YCuS2 (P3m1) | PBEsol | mean atomic volume 19.5 A^3/atom; vs lab value: YCuS2 (Pnma): volume = 21.06 Å³/atom (diffraction)
delafossite CuInO2 (R-3m) | PET-OMat-S+D3(BJ) (machine-learned potential) | mean atomic volume 13.9 A^3/atom; vs lab value: volume = 13.60 Å³/atom (diffraction)
trigonal SbS (P-3m1, No. 164), (0001) plane strained biaxially by +0.5% | r²SCAN+D3(BJ) | mean atomic volume 25.7 A^3/atom
tetragonal barium nickel germanide (BaNiGe₃) (I4mm, No. 107) | PBEsol | mean atomic volume 19.6 A^3/atom
orthorhombic yttrium chloride (YCl₃) (Pmmn, No. 59) | optPBE-vdW | mean atomic volume 28.1 A^3/atom; vs lab value: YCl3 (C2/m): volume = 31.05 Å³/atom (diffraction)
orthorhombic Ag₂GeSiTe₄ (Fmm2, No. 42) | HSE06 | mean atomic volume 30.9 A^3/atom
Sr7Bi3O2 (I4/mmm) | vdW-DF-C09 | mean atomic volume 29.1 A^3/atom
tetragonal PdIn₅ intermetallic (P4/mmm, No. 123) | LDA | mean atomic volume 24.0 A^3/atom
cubic strontium niobium sulfide (SrNbS₃) (Pm-3m, No. 221) | r2SCAN | mean atomic volume 22.6 A^3/atom
HfTiNi2Si2 (Amm2) | PBEsol | mean atomic volume 14.2 A^3/atom
tetragonal LiTaPt₂ intermetallic (P4/mmm, No. 123) | PBEsol | mean atomic volume 14.2 A^3/atom
orthorhombic NiAgCu₆ intermetallic (Pmm2, No. 25), (010) plane strained biaxially by +2% | EAM (force field) | mean atomic volume 13.0 A^3/atom